{"formula": "LiCoVSiO₆", "sg": "C2, No. 5", "xc": "r2SCAN+U", "formation energy per atom [eV/atom]": -2.39}
{"formula": "Si₄BiAs₃", "sg": "P3̄m1, No. 164", "xc": "r2SCAN+rVV10", "ρ [g/cc]": 4.58, "E_hull (compound itself excluded from the hull) [meV/atom]": 101, "atomisation energy per atom [eV/atom]": 3.86}
{"formula": "La₂NiCrO₆", "sg": "P1̄, No. 2", "xc": "DFT-r2SCAN", "cell volume per atom [A^3/atom]": 11.7}
{"formula": "Nb4Ir4Ga5", "sg": "P-43m", "xc": "DFT-r2SCAN", "formation energy per atom [eV/atom]": -0.54}
{"formula": "FeSi-type ruthenium monosilicide", "xc": "r2SCAN+rVV10", "incompressibility [GPa]": 230}
{"formula": "KRh₂O₄", "sg": "Pm, No. 6", "xc": "DFT-r2SCAN", "maximum local magnetic moment [μB]": 0.08, "Js [T]": 0.00, "unsigned degree of spin polarisation at EF [%]": 0.0, "FM stabilisation energy against the most favourable competing order [meV per magnetic atom]": 0.0}
{"formula": "NiTi₄BN₄", "sg": "P4/nmm, No. 129", "xc": "DFT-r2SCAN", "modulus of rigidity [GPa]": 160, "Young modulus [GPa]": 403}
{"formula": "inverse perovskite rubidium auride oxide", "observed": "volume = 33.29 Å³/atom (diffraction)", "xc": "DFT-r2SCAN", "cell volume per atom [A^3/atom]": 33.4}